monoclinic Pb12O17 (P2/m, #10); r²SCAN; cell volume per atom: 17.6 Å³ per atom
orthorhombic LaTi3VN5 (Pmmn, #59), NSP calculation; r²SCAN; cell volume per atom: 10.8 Å³ per atom
rhombohedral Zr6Pb2C3H4 (R-3m, #166); r²SCAN; cell volume per atom: 14.2 Å³ per atom
cubic Ca6SnO8 (Fm-3m, #225); r²SCANh; cell volume per atom: 14.3 Å³ per atom
inverse spinel magnesium indate (P4122, #91); r²SCAN; cell volume per atom: 12.5 Å³ per atom
Zn2AuAlS4 (C2); r²SCAN; cell volume per atom: 20.2 Å³ per atom
Sr4AgTe5 (P3m1); r²SCAN; cell volume per atom: 36.6 Å³ per atom
tetragonal trinickel phosphide (I-4, #82); r²SCAN; cell volume per atom: 10.6 Å³ per atom [measured: volume = 10.98 Å³/atom (diffraction)]